Calculated properties

## LaCuAl2Ga (space group I4mm)
r2SCAN results
electronic density of states near the Fermi level (within about 0.2 eV): 0.271 states/eV per atom

## ReHfS2Te2 (space group P3m1)
rVV10 results
wavenumber of the lowest-lying optical phonon at the Brillouin zone centre (negative if imaginary): 20.47 cm⁻¹

## ZnMg2Se2Te (space group I-4m2), cell parameters taken from Cd2ZnSe2Te
PET-OMat-S (machine-learned potential) results
remark: without LO-TO splitting
highest optical phonon frequency at Γ: 291 cm⁻¹

## B3 aluminum antimonide, pressure: 3 GPa
PBEsol results
V/N: 27.9 Å³ per atom
expt.: AlSb (F-43m) at ambient pressure: volume 28.86 Å³/atom (diffraction)

## Al2InSc2N5 (space group C2/m)
r2SCAN results
formation enthalpy: -1.31 eV per atom

## Cu2Mo (space group I4/mmm)
PBEsol results
Debye temperature from elastic constants: 391.3 K

## Ti4C3 (space group I4/mmm)
MACE-MPA-0 (machine-learned potential) results
V/N: 11.5 Å³ per atom

## In3Pd2 (space group P-3m1), biaxially strained by -2.4% in the (0001) plane
HSE06 results
wavenumber of the lowest-lying optical phonon at the Brillouin zone centre (negative if imaginary): 94.04 cm⁻¹